Simulation summary

[r2SCAN+U] Li3Fe(BO3)2 (P21/c): bulk modulus B = 98 GPa
[r2SCAN+U] Li4Ni3Sn3Nb2O16 (Cm, monoclinic): bulk modulus B = 135 GPa
[DFT (r2SCAN)] Ba2HfTiO6 (P4mm, tetragonal): bulk modulus B = 154 GPa
[r2SCAN+U] lammerite-β (Cu3(AsO4)2) (P21/c): bulk modulus B = 97 GPa
[r2SCAN+U] BaNi4O8 (R-3m): bulk modulus B = 98 GPa
[r2SCAN+rVV10] Cd8Te7S (F-43m): bulk modulus B = 44 GPa
[DFT (r2SCAN)] Ti2NiRh5 (Pbam, orthorhombic): bulk modulus B = 246 GPa
[r2SCAN+rVV10] Cu2Al2Te3Se (C2, monoclinic): bulk modulus B = 62 GPa
[DFT (r2SCAN)] Zr2Ir6B (Fm-3m, cubic): bulk modulus B = 291 GPa
[DFT (r2SCAN)] Ca4As2S (I-42d, tetragonal): bulk modulus B = 47 GPa
[DFT (r2SCAN)] hexagonal trilithium phosphide: bulk modulus B = 41 GPa [observed: bulk modulus = 30 GPa (hexagonal Na3As-type, powder, 300 K, XRD pressure-volume data)]
[r2SCAN+rVV10] K4BaSb2 (R-3m, rhombohedral): bulk modulus B = 18 GPa
[DFT (r2SCAN)] HfZr3C2 (P-3m1): bulk modulus B = 124 GPa
[DFT (r2SCAN)] Fe5Ga3Ge2 (Cmcm): bulk modulus B = 123 GPa
[DFT (r2SCAN)] Nb5Ge3 (I4/mcm, tetragonal): bulk modulus B = 190 GPa
[DFT (r2SCAN)] ScNiSi (Pnma): bulk modulus B = 142 GPa
[DFT (r2SCAN)] Heusler Fe2MnSi: bulk modulus B = 223 GPa
[DFT (r2SCAN)] cubic antiperovskite Ca3GeO: bulk modulus B = 65 GPa
[DFT (r2SCAN)] CaTh4Pd15 (P4/mmm): bulk modulus B = 139 GPa
[r2SCAN+rVV10] Sr2OTe (P4/nmm, tetragonal): bulk modulus B = 49 GPa
[DFT (r2SCAN)] K2NaGaP2 (Ibam, orthorhombic): bulk modulus B = 27 GPa
[DFT (r2SCAN)] Hf6RuGa2 (P-62m): bulk modulus B = 128 GPa
[DFT (r2SCAN)] gamma-brass Ni2Zn11: bulk modulus B = 118 GPa
[DFT (r2SCAN)] Ca5Al2Si3O14 (P1): bulk modulus B = 70 GPa
[DFT (r2SCAN)] FeCo4Ni4 (I4/mmm): bulk modulus B = 216 GPa
[DFT (r2SCAN)] Cs2LiVO4 (Cmc21): bulk modulus B = 33 GPa
[DFT (r2SCAN)] barium hexafluoridoplatinate(IV) (BaPtF6) (R-3, rhombohedral): bulk modulus B = 45 GPa
[DFT (PBEsol)] Y2GaAs (Cmcm, orthorhombic): bulk modulus B = 75 GPa
[r2SCAN+rVV10] Ti5Te4 (I4/m, tetragonal): bulk modulus B = 35 GPa
[r2SCAN+U] rock-salt nickelous oxide: bulk modulus B = 213 GPa [observed: bulk modulus = 185 GPa (from the lattice parameter under pressure)]
[DFT (r2SCAN)] Pr2Sm3Sn4 (P21/c): bulk modulus B = 60 GPa
[DFT (r2SCAN)] Ti4NiBi2 (I4/mcm, tetragonal): bulk modulus B = 89 GPa